VSn2 (P6422, hexagonal), +3.6% [0001] uniaxial strain / r2SCAN+rVV10 / total magnetic moment per atom 0.33 μB per atom
spinel V3O4, (001) in-plane biaxial strain of +2.4% / rev-vdW-DF2 / total magnetic moment per atom 0.94 μB per atom
Eu2ZrTiO6 (P4/mmm, tetragonal) / PBEsol / total magnetic moment per atom 1.38 μB per atom
TiVO4, freestanding sheet, uniaxial strain of +0.75% in the sheet plane, transverse to the shortest primitive vector / PBEsol / total magnetic moment per atom 0.17 μB per atom
AgNiCrF6 (C2/c, monoclinic) / PBE+U / total magnetic moment per atom 0.00 μB per atom
WMoCo2Al4 (Pmm2, orthorhombic) / WC (remark: not the ground state) / total magnetic moment per atom 0.12 μB per atom
CoNi3CuAl5 (P4mm, tetragonal) / LDA / total magnetic moment per atom 0.03 μB per atom
Sc2Ni21B6 (Fm-3m) / PBE / total magnetic moment per atom 0.00 μB per atom
Ca4VMn2O10 (I4/mmm, tetragonal) / r2SCAN / total magnetic moment per atom 0.40 μB per atom
RhCu (Pmma, orthorhombic) / LDA / total magnetic moment per atom 0.06 μB per atom
MnSe (P63/mmc, hexagonal), +1% [0001] uniaxial strain / HSEsol / total magnetic moment per atom 0.00 μB per atom
WFe (Cmmm, orthorhombic), +2% [001] uniaxial strain / revPBE / total magnetic moment per atom 0.00 μB per atom
Mn2HgTe3 (I-4m2, tetragonal), ferromagnetic / PBEsol / total magnetic moment per atom 1.64 μB per atom
RuWO5 (I4mm, tetragonal) / HSE06 / total magnetic moment per atom 0.16 μB per atom
Mn2Fe2Co (Cm, monoclinic), (001) biaxial strain, ε∥ = +3.6%, ε⊥ = 0 / r2SCAN (remark: doubtful) / total magnetic moment per atom 2.60 μB per atom
Heusler VMn2Al (Fm-3m, cubic) / r2SCAN (remark: doubtful) / total magnetic moment per atom 0.94 μB per atom [measured: saturation moment per atom = 0.485 μB (full Heusler, 5 K, magnetisation)]
FePtAs (P-62m, hexagonal) / PBE / total magnetic moment per atom 0.96 μB per atom
HfVS4 (Pc, monoclinic) / PBE / total magnetic moment per atom 0.17 μB per atom
tetragonal La2CoO4 (I4/mmm, tetragonal), (110) in-plane biaxial strain of +1% / PBE / total magnetic moment per atom 0.23 μB per atom
Eu3Rh2Si2 (Pbcm, orthorhombic) / PBE+U / total magnetic moment per atom 3.03 μB per atom
FeNi3B4 (Cm, monoclinic) / PBEsol / total magnetic moment per atom 0.05 μB per atom
NaMnO2 (P-1, triclinic), +0.5% [001] uniaxial strain / PBE / total magnetic moment per atom 0.00 μB per atom
Sr4Ti2CrO10 (I4/mmm) / r2SCAN / total magnetic moment per atom 0.12 μB per atom
Bi2Mn4O11 (C2/m, monoclinic) / r2SCAN / total magnetic moment per atom 0.00 μB per atom